Calculated properties

Task: estimate the HSE06 hybrid DFT result for Na2S (sodium sulfide) (space group P-62m).
Answer: computed least direct gap 2.98 eV

Task: estimate the r²SCAN+rVV10 result for Li4CdP2 (space group Pmm2).
Answer: volume 16 Å³ per atom

Q: What does r2SCAN meta-GGA give for 2H-copper aluminum oxide?
A: The density is 5.14 g/cm³, the energy above competing phases is -29 meV/atom and the cohesive energy is 5.58 eV/atom.
In the lab, CuAlO2 (rhombohedral, R-3m) shows a density of 5.104 g/cm³ (X-ray).

Q: What does r2SCAN meta-GGA give for Rb2BiSbTe4 (space group R-3m)?
A: The electronic permittivity is 10.68.

Task: estimate the r²SCAN+rVV10 result for NaRaF3 (space group P4/mbm).
Answer: lowest optical vibration at Γ -5 cm⁻¹ and highest vibration at Γ, with the longitudinal shift 445 cm⁻¹

Task: estimate the anisotropic Eliashberg theory in PBEsol result for Zr2Nb5Zn (space group P4/mmm).
Answer: superconducting temperature by anisotropic Eliashberg theory 9.6 K

Q: What does a calculation of effective masses (r²SCAN on HSE06's structure, without spin-orbit coupling) give for Pd2OCl2 (palladium(II) oxychloride) (space group I41/amd)?
A: The hole mass in the lightest direction is 1.52 mₑ, the hole mass in the heaviest direction is 2.05 mₑ, the holes' distance to the next band at their edge is 0.00 eV, the electrons' least distance to the next band, among the states near their edge is 0.53 eV, the holes' least distance to the next band, among the states near their edge is 0.00 eV and the mean mass of the heavier carrier in r2SCAN is 1.84 mₑ.

Task: estimate the r²SCAN+rVV10 result for YAgS2 (space group P-421m).
Answer: density 5.02 g/cm³, energy above competing phases -13 meV/atom and cohesive energy 4.99 eV/atom

Q: What does r2SCAN meta-GGA give for Ge3SeS2 (space group P3m1)?
A: The energy of formation is -0.2 eV per atom.

Q: What does r²SCAN, Reuss's bound at 300 K give for ordered Cs0.5K0.5MgF3 (space group Pm-3m)?
A: The Reuss bulk modulus at 300 K by r2SCAN is 68 GPa.

Q: What does r2SCAN meta-GGA give for Ti2CO2 (space group R-3m) (temperature: 600, doping: 20)?
A: The ratio of the best axis's power factor to that of a mix of grains, with electrons is 1.49.

Task: estimate the r2SCAN meta-GGA result for Nb3Re3Si2B (space group P-62m).
Answer: volume 14 Å³ per atom

Q: What does r²SCAN, for the best-conducting or the mean polarisation give for CaLuBe2B2 (space group P-6m2)?
A: The energy of the lowest plasmon for the best-conducting or the mean polarisation is 3.69 eV.

Task: estimate the r2SCAN meta-GGA result for HfZrO4 (space group P21) (remark: without LO-TO splitting).
Answer: top optical phonon 733 cm⁻¹

Q: What does r²SCAN+rVV10 give for Nb4Tc3Pd (space group Im-3m)?
A: The mean absorption of a small sphere in water from 700 to 1350 nm is 4.0 μm² per μm³ and the mean absorption of a small sphere in water from 400 to 700 nm is 7.7 μm² per μm³.

Task: estimate the linear response in PBEsol result for L12 LuGa3.
Answer: electron-phonon coupling λ 0.54
Experimentally, LuGa3 (Pm-3m) has an electron–phonon coupling constant of 0.55 (cubic AuCu3-type, single crystal, by McMillan's formula, specific heat with McMillan inversion).

Task: estimate the HSE06 hybrid DFT result for Li2TiWO6 (space group R3).
Answer: computed least direct gap 5.33 eV, computed band gap with spin-orbit coupling 5.19 eV, density 5.38 g/cm³ and energy above competing phases 45 meV/atom

Q: What does Boltzmann equation in PET-MAD, on a structure that the potential relaxed and DFT didn't give for KSbB2O6 (space group R-3) (temperature: 300)?
A: The mean lattice thermal conductivity at 300 K by the Boltzmann equation in a learned potential is 6.60 W/(m K), the lattice thermal conductivity in its best direction at 300 K by the Boltzmann equation in a learned potential is 8.95 W/(m K), the lattice thermal conductivity in its worst direction at 300 K by the Boltzmann equation in a learned potential is 1.90 W/(m K), the ratio of the best direction's lattice thermal conductivity to the worst's at 300 K by the Boltzmann equation in a learned potential is 4.71, the mean lattice thermal conductivity with one isotope of each element at 300 K by the Boltzmann equation in a learned potential is 6.68 W/(m K) and the mean width of the phonons, as a share of their frequency, at 300 K by the Boltzmann equation in a learned potential is 1.6 %.

Task: estimate the HSE06 hybrid DFT result for NaCl-type calcium selenide.
Answer: volume 26 Å³ per atom

Q: What does r²SCAN+D4 give for AuTeBr7 (space group Cm)?
A: The energy of formation is -0.3 eV per atom.

Task: estimate the HSE06 hybrid DFT result for PbGe2Se3 (space group Cmc21).
Answer: computed band gap 1.2 eV

Q: What does r²SCAN, for the best-conducting or the mean polarisation give for BaPbI (space group P4/nmm)?
A: The energy of the lowest plasmon for the best-conducting or the mean polarisation is 2.58 eV.

Q: What does r2SCAN meta-GGA give for Zr2PtZn (space group Fm-3m)?
A: The share of sunlight that a flat surface absorbs is 42 %, the plasmonic quality −ε1/ε2 at 633 nm is 0.47, the reflectance at 633 nm is 52 % and the transmittance of daylight through a film 10 nm thick is 48 %.

Q: What does r2SCAN meta-GGA give for UFe3B2 (space group P6/mmm)?
A: The density is 10.87 g/cm³, the energy above competing phases is 60 meV/atom, the cohesive energy is 5.55 eV/atom and the states at Fermi level is 0.63 per eV per atom.